rVV10 run on rhombohedral AuSbF6 [R-3] finished: calculated smallest valence-to-conduction band gap at the same k-point = 0.157 eV
AM05 run on SrSnSSe [Pmm2] finished: calculated smallest valence-to-conduction band gap at the same k-point = 0.520 eV
PBE0 run on In4P3As [Amm2] finished: calculated smallest valence-to-conduction band gap at the same k-point = 1.722 eV
r2SCAN0+SOC run on orthorhombic ordered In0.75Al0.25Sb0.25P0.75 [Pmm2] finished: calculated smallest valence-to-conduction band gap at the same k-point = 2.071 eV
r2SCAN run on MoO3 [P63], -1.2% biaxial strain in the (10-10) plane finished: calculated smallest valence-to-conduction band gap at the same k-point = 2.876 eV; vs measured: MoO3 (orthorhombic alpha-MoO3, Pnma): smallest direct gap = 3.2 eV (nanostructure, diffuse reflectance spectroscopy)
HSE06 run on orthorhombic GaAl3As3Bi [Pmm2] finished: calculated smallest valence-to-conduction band gap at the same k-point = 1.122 eV
vdW-DF run on rhombohedral LuRbSe2 [R-3m], in the RbLaSe2 lattice finished: calculated smallest valence-to-conduction band gap at the same k-point = 2.202 eV
B3PW91 run on hexagonal CdS, (11-20) in-plane biaxial strain of +1.5%, no out-of-plane cell relaxation finished: calculated smallest valence-to-conduction band gap at the same k-point = 2.194 eV; vs measured: unstrained CdS (wurtzite, P63mc): band gap = 2.42 eV (at Γ)
HSE06 run on h-BN, uniaxial strain ε = +0.75% along [1-100] finished: calculated smallest valence-to-conduction band gap at the same k-point = 5.989 eV; vs measured: BN (hexagonal layered, P63/mmc): smallest direct gap = 6.36 eV (film, 300 K, photocurrent excitation spectroscopy)
HSE06 run on monoclinic Ba4S3O [C2/m], in the Ra4S3O lattice finished: calculated smallest valence-to-conduction band gap at the same k-point = 3.227 eV
r2SCAN run on trigonal HfBaSb2O8 [P-3m1] finished: calculated smallest valence-to-conduction band gap at the same k-point = 3.223 eV
rVV10 run on trigonal HfP2O6F2 [P-3m1] finished: calculated smallest valence-to-conduction band gap at the same k-point = 4.698 eV
N12 run on ferroelectric LiNbO3 [R3c] finished: calculated smallest valence-to-conduction band gap at the same k-point = 3.721 eV; vs measured: smallest direct gap = 4.0 eV (single crystal, 298 K, direct transition)
HSE06+D3(BJ) run on 2H-WSe2, uniaxial strain ε = -3% along [0001] finished: calculated smallest valence-to-conduction band gap at the same k-point = 1.871 eV; vs measured: unstrained WSe2 (P63/mmc): smallest direct gap = 1.62 eV (spectroscopic ellipsometry)
r2SCANh run on tetragonal ordered Mg0.25Zn0.75O [P-4m2] finished: calculated smallest valence-to-conduction band gap at the same k-point = 2.591 eV; vs measured: Mg0.25Zn0.75O (alloy, wurtzite, P63mc): band gap = 3.8 eV (film, 300 K, optical absorption)
r2SCAN run on orthorhombic Al2InN3 [Imm2], ε_biax = +1% in the (010) plane finished: calculated smallest valence-to-conduction band gap at the same k-point = 2.261 eV